Simulation summary

GW (G₀W₀@LDA) run on orthorhombic CuAgO (Cmme, No. 67) finished: theoretical Eg = 0.9 eV
PBEsol run on Ca2NCl (P-3m1), (11-20) surface, 3.6 Å film finished: theoretical Eg = 1.3 eV
HSE06 run on InAlPAs (R3m), (11-20) surface, 8.2 Å film finished: theoretical Eg = 2.0 eV
PBE run on orthorhombic Si3C2Ge(100) surface (Imm2, No. 44), thickness t = 9.7 Å finished: theoretical Eg = 0.5 eV
PBEsol run on monoclinic NbAsP (C2/m, No. 12) finished: theoretical Eg = 0.0 eV
vdW-DF-cx run on hexagonal Mn3Ir(0001) surface (P63/mmc, No. 194), thickness t = 8.0 Å (remark: doubtful) finished: theoretical Eg = 0.0 eV; vs lab value: bulk Mn3Ir (L12 (AuCu3 type), Pm-3m): band gap = 0 eV (metallic, no gap)
PBE run on LiMg2 (P-3m1), (10-10) surface, 5.5 Å film finished: theoretical Eg = 0.0 eV
HSE06@PBE run on KCl, (110) film, about 9 Å thick, with Rb for the outermost K finished: theoretical Eg = 5.6 eV
HSE06+D3(BJ) run on orthorhombic BiSeI (Pnma, No. 62) finished: theoretical Eg = 2.2 eV; vs lab value: band gap = 1.31 eV (single crystal, optical measurement)
WC run on triclinic InGaAl2N4 (P1, No. 1) finished: theoretical Eg = 1.8 eV
WC run on orthorhombic NbW(010) surface (Cmmm, No. 65), thickness t = 20.5 Å finished: theoretical Eg = 0.0 eV
PBE run on monoclinic Au4N3F3(100) surface (C2, No. 5), thickness t = 17.9 Å (remark: doubtful: the gap is so narrow that the bands may be crossed or inverted) finished: theoretical Eg = 0.1 eV
PBE run on orthorhombic Cd2Hg3Se2Te3 (Imm2, No. 44) finished: theoretical Eg = 0.0 eV
HSE06@PBE run on anatase-type ZrO2(110) surface, thickness t = 7.1 Å finished: theoretical Eg = 5.2 eV; vs lab value: bulk ZrO2 (phase not stated): band gap = 5.8 eV
PBE run on monoclinic HfZrO4(010) surface (P21/m, No. 11), thickness t = 7.1 Å finished: theoretical Eg = 3.5 eV
PBE+D3(BJ) run on tetragonal LiOH (P4/nmm, No. 129), two-dimensional crystal, 2-layer stack finished: theoretical Eg = 3.9 eV
PW91 run on NbMo (Cmmm), (010) surface, 11.4 Å film finished: theoretical Eg = 0.0 eV
HSE06 run on orthorhombic Pb2GeSiO8 (Pmmm, No. 47) finished: theoretical Eg = 0.7 eV
HSE03 run on rhombohedral TiSiC2(11-20) surface (R3m, No. 160), thickness t = 4.8 Å finished: theoretical Eg = 0.6 eV
HSE06@PBE run on cubic Ba2ZrSnO6 (Fm-3m, No. 225) finished: theoretical Eg = 6.0 eV; vs lab value: BaZr0.5Sn0.5O3 (alloy, Pm-3m): band gap = 4.2 eV (UV-vis diffuse reflectance at room temperature)
PBEsol run on hexagonal Pd6GeSi2(10-10) surface (P-62m, No. 189), thickness t = 11.3 Å finished: theoretical Eg = 0.0 eV
HSE06 run on rhombohedral PbSnSe2(11-20) surface (R-3m, No. 166), thickness t = 8.7 Å finished: theoretical Eg = 1.4 eV
PBE run on trigonal In2NP(11-20) surface (P3m1, No. 156), thickness t = 7.8 Å finished: theoretical Eg = 0.6 eV
HSE06 run on orthorhombic Pb5SSe4(100) surface (Immm, No. 71), thickness t = 8.7 Å finished: theoretical Eg = 1.7 eV
PBEsol run on trigonal PbGeCSi(11-20) surface (P3m1, No. 156), thickness t = 5.7 Å finished: theoretical Eg = 0.0 eV
HSE06@PBE run on t-BaSnF4 finished: theoretical Eg = 4.5 eV
optB88-vdW run on 1T-PtSe2 (P-3m1, No. 164), two-dimensional crystal, 4-layer stack finished: theoretical Eg = 0.0 eV; vs lab value: PtSe2 (P-3m1): band gap = 1.1 eV (film, 2 layers, 77 K, scanning tunnelling spectroscopy)
PBEsol run on triclinic Al4B4AsP5Sb2 (P1, No. 1) finished: theoretical Eg = 0.0 eV
HSE03 run on orthorhombic YSc2N3(010) surface (Immm, No. 71), thickness t = 9.3 Å finished: theoretical Eg = 0.9 eV
MS2 run on orthorhombic CdSbS2Cl(001) surface (Pnma, No. 62), thickness t = 19.2 Å finished: theoretical Eg = 1.1 eV
HSE06@PBE run on monoclinic BaGa2As2(010) surface (P21/c, No. 14), thickness t = 4.9 Å finished: theoretical Eg = 1.0 eV
PBE0@PBE run on KNO3 (R3m), (11-20) surface, 8.3 Å film finished: theoretical Eg = 6.1 eV